Mg3Y2As4 (P-43m), -0.75% biaxial strain in the (001) plane / DFT-PBE / calculated smallest direct gap: 1.675 eV
AgBaGaF₆ (P312, No. 149) / PBE0@PBE / calculated smallest direct gap: 5.549 eV
21R-SiC, +0.75% [11̄00] uniaxial strain / DFT-PBEsol / calculated smallest direct gap: 2.811 eV; vs measured: unstrained SiC (3C, F-43m): smallest direct gap = 6.0 eV (298 K)
wurtzite BN, +2.4% [11̄00] uniaxial strain / GW (G0W0 from PBEsol) / calculated smallest direct gap: 9.687 eV; vs measured: BN (hexagonal (layered), P63/mmc): smallest direct gap = 6.42 eV (film, 300 K, photocurrent excitation spectroscopy)
ZrSiC₂ (R3m, No. 160), +1.5% isotropic strain within the (0001) plane / DFT-PBE / calculated smallest direct gap: 1.097 eV
Ge4SSe2Te (Pm) / DFT (LDA) / calculated smallest direct gap: 0.785 eV
Ca₃SnNb₂O₉ (P3̄m1, No. 164) / DFT-PBEsol / calculated smallest direct gap: 1.640 eV
MoSSe (P6̄m2, No. 187), -2.4% isotropic strain within the (0001) plane / HSE06@PBE / calculated smallest direct gap: 1.834 eV
Sr₂NbInO₆ (Fm3̄m, No. 225), at a pressure of 1.5 GPa / DFT (LDA) / calculated smallest direct gap: 3.641 eV
cubic CsCdCl3 (Pm-3m), +3% biaxial strain in the (001) plane / GW (G0W0 from PBE) / calculated smallest direct gap: 4.331 eV; vs measured: unstrained CsCdCl3 (P63/mmc): optical gap = 4.75 eV (optical absorption)
Bi₂Te₃ (Pnma, No. 62) / HSE03 / calculated smallest direct gap: 0.972 eV; vs measured: Bi2Te3 (R-3m): smallest direct gap = 0.18 eV
Cd₇S₅Se₂ (I4̄m2, No. 119) / DFT-r2SCAN / calculated smallest direct gap: 1.362 eV
ordered Sr₀.₅Ca₀.₅ZrO₃ (Imm2, No. 44) / GW (G0W0 from PBE) / calculated smallest direct gap: 5.368 eV
Na₂FBr (Pmmn, No. 59), -2.4% isotropic strain within the (100) plane / PBE0 / calculated smallest direct gap: 5.503 eV
CsLuTi₂O₆ (P4/mmm, No. 123), at the lattice parameters of CsNdTi₂O₆ / DFT-PBE / calculated smallest direct gap: 1.684 eV
Ba3HfTi2O9 (Cmm2) / rVV10 / calculated smallest direct gap: 2.414 eV
InAlO₃ (R3c, No. 161), under uniaxial strain of +2% in the [11̄00] direction, other dimensions fixed / HSE06@PBE / calculated smallest direct gap: 3.934 eV
ordered In₀.₂₅Al₀.₇₅As (Amm2, No. 38), under biaxial strain of -1.5% in the (010) plane, other dimensions fixed / PBE0@PBE / calculated smallest direct gap: 2.500 eV
HfZr3S8 (P-42m) / HSE06@PBE / calculated smallest direct gap: 2.080 eV
AgAsO₃ (C2/c, No. 15), +5.4% shear deformation between [100] and [010] / PBE0@PBE / calculated smallest direct gap: 3.026 eV
Sc₂GaY₃N₆ (Cm, No. 8) / optB88-vdW / calculated smallest direct gap: 0.933 eV
InGaO₃ (I4/mcm, No. 140), at a pressure of 5 GPa / DFT-PBEsol / calculated smallest direct gap: 0.527 eV; vs measured: InGaO3 (β-Ga2O3 type, C2/m) at ambient pressure: band gap = 3.3 eV (approximate)
LaYO₃ (P3m1, No. 156) / PBE0@PBE / calculated smallest direct gap: 6.789 eV
chalcopyrite AgInS2 (I-42d) / SCAN / calculated smallest direct gap: 0.734 eV; vs measured: band gap = 1.87 eV (300 K)
ordered In₀.₅Al₀.₅P₀.₅Sb₀.₅ (Pmm2, No. 25) / GW (G0W0 from PBE) / calculated smallest direct gap: 0.730 eV
Ga₂AlN₃ (P3m1, No. 156), P3m1 chemical order, 17% hetero-pairs / HSE03 / calculated smallest direct gap: 3.644 eV; vs measured: Ga2AlN3 (alloy, P63mc): band gap = 4.09 eV (film, photoluminescence peak)
La₂ScLuO₆ (P3m1, No. 156) / revPBE / calculated smallest direct gap: 3.713 eV
In₆TeS₂Se₃, 2D slab / HSE06@PBE / calculated smallest direct gap: 2.209 eV
cubic BaTiO₃ (Pm3̄m, No. 221) / DFT-HSE06 / calculated smallest direct gap: 3.219 eV; vs measured: band gap = 3.41 eV (thermal gap from high-temperature equilibrium conductivity (above 600 C), conductivity minimum vs PO2)
Zn₃S₂Se (Cm, No. 8) / DFT-r2SCAN / calculated smallest direct gap: 2.339 eV
AuCu3O2 (R-3m), at 2.5 GPa / HSE03 / calculated smallest direct gap: 1.575 eV
ordered Mo₀.₇₅W₀.₂₅S₁.₂₅Se₀.₇₅ (P3m1, No. 156), under biaxial strain of +1.6% in the (0001) plane, other dimensions fixed / vdW-DF-C09 / calculated smallest direct gap: 1.282 eV